Calculated properties

compound, symmetry, system, functional, remark, result, expt.
ordered In0.5Ga0.5As, P4/mmm, -, PW91, -, heat of formation 0.13 eV/atom, -
ordered Mg0.5Cd0.5Sn0.5Ge0.5O3, R3, +3% biaxial strain in the (0001) plane, PW91, -, "calculated direct gap Eg,dir 1.457 eV", -
WPBr, P-6m2, -, vdW-DF, doubtful: it includes the strain energy of another functional's geometry, heat of formation 0.12 eV/atom, -
ordered TiW0.5Mo0.5Si2, Pmm2, +3% biaxial strain in the (001) plane, GGA-PBE, -, average DOS within approximately ±0.2 eV of the Fermi level 0.429 states/eV per atom, -
SnMoTe4, P3m1, -, rev-vdW-DF2, -, ρ 7.092 g/cc; mean NN distance 2.884 Å; lattice parameter a 3.736 Å; lattice parameter c 14.04 Å; Te-site bond length averaged over the 3 nearest neighbours 2.885 Å, -
Si3GeSn2, Imm2, "+2% uniaxial strain along [010], other dimensions held", GGA-PBEsol, -, mean NN distance 2.512 Å; shortest Si–X distance (X in the first shell) 2.423 Å; longest Si bond length in the first coordination shell 2.601 Å, -
ordered W0.5Mo0.5S0.5Te1.5, P3m1, -2% biaxial strain in the (0001) plane, rev-vdW-DF2, -, lattice parameter a 3.372 Å; lattice parameter c 13.75 Å; ρ 8.521 g/cc; mean NN distance 2.624 Å; shortest Mo–X distance (X in the first shell) 2.440 Å; longest Mo bond length in the first coordination shell 2.724 Å, -
TaSiGe, F222, -, GGA-PBEsol, -, heat of formation -0.38 eV/atom, -
ordered Sn0.5Ge0.5S, P4/mmm, -, GGA-PBEsol, -, cell volume per atom 21.5 Å3/atom, -
wurtzite ZnS, P63mc, -, GGA-PBEsol, -, static k value 8.8, "ZnS (β, F-43m): static permittivity = 8.3"
In2GaSb3, Imm2, -, PET-MAD-S 1.6 (machine-learned potential), -, "Voigt–Reuss–Hill shear modulus 23.43 GPa; Young's modulus (Voigt–Reuss–Hill average) 59.66 GPa; VRH Poisson's ratio 0.273; hardness (Vickers, empirical estimate) 3.538 GPa; isotropic aggregate VP 3.662 km s⁻¹; transverse sound velocity vt of the polycrystalline aggregate 2.046 km s⁻¹", -
ordered HgS0.75Se0.25, R-3m, at 1.5 GPa, PET-OMat-S (machine-learned potential), -, cell volume per atom 21.9 Å3/atom, -
Co2Pt2PdNi, C2/m, -, EAM (force field), -, cell volume per atom 12.9 Å3/atom, -
dicalcium stannide (Ca2Sn), Pnma, +2.25% shear strain between [010] and [100], GGA-PBE, -, strain energy Es 1.357 meV atom⁻¹; stress in shear 0.602 GPa, -
TaMoS3Se, P3m1, +1.6% biaxial strain in the (0001) plane, LDA (VWN), -, calculated band-gap energy 0.00 eV, -
NaBiO2, P6_3/mmc, -, DFT-LDA, -, cell volume per atom 18.5 Å3/atom, NaBiO2 (C2/c): volume = 15.60 Å³/atom (diffraction)
PbSnO3, Pm-3m, on the lattice of BaSnO3, DFT-LDA, -, calculated band-gap energy 0.27 eV, "unstrained PbSnO3 (Fd-3m): band gap = 2.8 eV (powder, UV-vis diffuse reflectance)"
Sn2HfRuO6, Fm-3m, -, WC, -, average DOS within approximately ±0.2 eV of the Fermi level 0.306 states/eV per atom; DOS spin polarization near EF -75.84 %; maximum atom-resolved spin moment 1.187 μB, -
MgIn2SiO6, P-6m2, -, GW (G₀W₀@PBE), -, "calculated direct gap Eg,dir 1.663 eV", -
HfZr3Se8, C2/m, -, GGA-PBEsol, -, cell volume per atom 21.4 Å3/atom, -
GaAlNAs, Pmm2, -, GGA-PBEsol, -, heat of formation -0.37 eV/atom, -
MnFePt6, P4/mmm, -, GGA-PBEsol, -, average DOS within approximately ±0.2 eV of the Fermi level 0.843 states/eV per atom; DOS spin polarization near EF -0.02 %; maximum atom-resolved spin moment 3.626 μB, -
TlSnF3, Pm-3m, at 1.5 GPa, GGA-PBEsol, -, lattice parameter a 4.587 Å; ρ 6.539 g/cc; mean NN distance 2.484 Å; shortest Sn–X distance (X in the first shell) 2.294 Å; longest Sn bond length in the first coordination shell 2.294 Å; relative change in volume ΔV/V0 -3.016 %, -
ordered InSe0.5S0.5, P-6m2, -1% uniaxial strain along [11-20], PET-OMAD-S+D3(BJ) (machine-learned potential), -, "strain energy Es 0.531 meV atom⁻¹; uniaxial stress (+ tensile, − compressive) -0.636 GPa", -